{"formula": "Fe4CoPd", "sg": "Pm", "xc": "PBEsol", "electronic DOS in a window of about ±0.2 eV centered on the Fermi energy [states/eV per atom]": 0.846, "spin polarization near the Fermi level [%]": -39.32, "highest spin moment of any atom [μB]": 2.684}
{"formula": "K2PtH6", "sg": "Fm-3m", "case": "-1.2% biaxial strain in the (110) plane", "xc": "PBE", "cell volume per atom [Å³/atom]": 14.9}
{"formula": "IrCuAl6", "sg": "No. 187", "case": "P = 2.5 GPa", "xc": "revTPSS", "calculated E_gap [eV]": 0.00}
{"formula": "TaS2", "case": "isolated sheet, biaxial strain ε∥ = -1%", "xc": "MS2", "vacuum work function [eV]": 5.15}
{"formula": "Ba2Si", "sg": "No. 225", "case": "(001) biaxial strain, ε = -0.75%", "xc": "CHGNet 0.3.0+D3(BJ) (machine-learned potential)", "strain energy per atom [meV/atom]": 0.577, "average in-plane normal stress (+ tensile, − compressive) [GPa]": -0.316}
{"formula": "PbSiCSn", "sg": "No. 8", "case": "P = 1.5 GPa", "xc": "PBEsol", "remark": "doubtful: the cells may differ in a second way, such as a distortion that only some of them made, so their differences needn't come from the stated change", "cell volume per atom [Å³/atom]": 19.9}
{"formula": "KLaTi2O6", "sg": "P4/mmm", "xc": "r2SCAN", "remark": "without LO-TO splitting", "highest phonon wavenumber at q = 0 (without LO–TO splitting) [cm⁻¹]": 746}
{"formula": "inverse perovskite La3InN", "xc": "PBEsol", "calculated E_gap [eV]": 0.00}
{"formula": "ordered In0.5Ga0.5Se", "case": "isolated sheet", "xc": "PBEsol", "remark": "doubtful", "CBM depth below vacuum [eV]": 4.39}
{"formula": "ZrTiPdSi3", "sg": "Amm2", "xc": "PET-OMat-S (machine-learned potential)", "lowest zone-centre optic mode frequency (negative when imaginary) [cm⁻¹]": 108.2}
{"formula": "rock-salt GaAs", "xc": "PBEsol+D3", "electronic DOS in a window of about ±0.2 eV centered on the Fermi energy [states/eV per atom]": 0.535, "average electron speed at the Fermi level [10⁵ m/s]": 9.709}
{"formula": "ordered VSe0.5Te1.5", "sg": "No. 156", "xc": "LDA", "electronic DOS in a window of about ±0.2 eV centered on the Fermi energy [states/eV per atom]": 0.522, "spin polarization near the Fermi level [%]": -27.99, "highest spin moment of any atom [μB]": 0.900}
{"formula": "rutile TiO2", "case": "P = 7.5 GPa", "xc": "HSE06", "calculated E_gap [eV]": 3.37, "experiment": "TiO2 (rutile, P42/mnm) at ambient pressure: band gap 3.05 eV"}
{"formula": "ordered Cs0.5Rb0.5", "sg": "No. 123", "case": "(100) biaxial strain, ε = +1%", "xc": "PBE", "cell volume per atom [Å³/atom]": 105.0}
{"formula": "Au5Ga", "sg": "No. 155", "case": "(11-20) biaxial strain, ε = +2%", "xc": "PBEsol", "remark": "doubtful", "strain energy per atom [meV/atom]": 3.664}
{"formula": "CdInGaSe4", "sg": "No. 82", "xc": "r2SCAN", "CBM effective mass [mₑ]": 0.15}
{"formula": "HfTi2O6", "sg": "No. 164", "xc": "PBEsol", "cell volume per atom [Å³/atom]": 9.6}
{"formula": "CaTi4S8", "sg": "No. 166", "case": "+1% [11-20] uniaxial strain", "xc": "PET-OMat-S (machine-learned potential)", "cell volume per atom [Å³/atom]": 21.4}
{"formula": "half-Heusler HoPtBi", "xc": "PBEsol", "remark": "not the ground state", "volumetric mass density [g/cm^3]": 12.77, "⟨dNN⟩ [Å]": 2.886, "cell length a [Å]": 6.664, "average distance from the Ho site to its 4 nearest neighbors [Å]": 2.886, "experiment": "a = 6.632 Å (powder X-ray diffraction)"}
{"formula": "Y3GaO6", "sg": "Cmc21", "case": "+1% uniaxial strain along [001]", "xc": "PBEsol", "longest Ga bond length in the first coordination shell [Å]": 1.878, "average transverse strain [%]": -0.265}
{"formula": "Cu2MnV3O8", "sg": "No. 159", "xc": "r2SCAN", "highest spin moment of any atom [μB]": 4.430}
{"formula": "Sn4GeS5Se5", "sg": "No. 156", "case": "-2% [11-20] uniaxial strain", "xc": "PBE+D3(BJ)", "average transverse strain [%]": 0.710}
{"formula": "WTeMoO9", "sg": "No. 164", "case": "P-3m1-ordered, unlike-pair fraction 0%", "xc": "r2SCAN", "remark": "doubtful: it includes the strain energy of another functional's geometry", "energy relative to the ordered P3m1 structure [meV/atom]": -0.703}
{"formula": "InGaAsSb", "sg": "Cm", "case": "+2% biaxial strain in the (010) plane", "xc": "PBEsol", "cell volume per atom [Å³/atom]": 29.5}
{"formula": "HfAu2", "sg": "No. 139", "case": "P = 8 GPa", "xc": "PBEsol", "cell volume per atom [Å³/atom]": 17.1}
{"formula": "Sn4N4Cl3Br", "case": "isolated sheet", "xc": "PBEsol", "⟨dNN⟩ [Å]": 2.291, "geometric thickness (center to center of the outermost atoms) [Å]": 5.761, "cell length a [Å]": 6.970, "lattice parameter b [Å]": 8.328, "average distance from the Sn site to its 4 nearest neighbors [Å]": 2.163}
{"formula": "Li5AgO2S", "sg": "P4/mmm", "xc": "optB88-vdW", "remark": "doubtful", "hole effective mass (harmonic mean over directions) [mₑ]": 1.211}
{"formula": "Ti2Pd2AlP", "sg": "No. 160", "xc": "r2SCAN", "CBM effective mass [mₑ]": 1.85}
{"formula": "MgAg2In", "sg": "No. 225", "case": "-4.5% [111] uniaxial strain", "xc": "r2SCAN", "remark": "doubtful: the k-mesh, or the interpolation on it, may be too coarse", "electronic DOS in a window of about ±0.2 eV centered on the Fermi energy [states/eV per atom]": 0.203, "average electron speed at the Fermi level [10⁵ m/s]": 14.13}
{"formula": "ordered W0.5Mo0.5Te2", "sg": "No. 187", "xc": "rev-vdW-DF2", "cell volume per atom [Å³/atom]": 25.7}
{"formula": "ordered InP0.5As0.5", "sg": "No. 115", "case": "+1% biaxial strain in (001), no Poisson relaxation", "xc": "GFN1-xTB (tight binding)", "strain energy per atom [meV/atom]": 2.125, "average in-plane normal stress (+ tensile, − compressive) [GPa]": 1.219}
{"formula": "TiN", "xc": "AM05", "cell volume per atom [Å³/atom]": 9.4, "experiment": "volume 9.51 Å³/atom (diffraction)"}